[derived from a Pourbaix diagram (r2SCAN+U, with tabulated energies of ions and oxides)] double perovskite NiMnSc2O6: highest energy above the Pourbaix hull per Ni atom at pH 0 for potentials from 1.23 to 1.8 V = 3.08 eV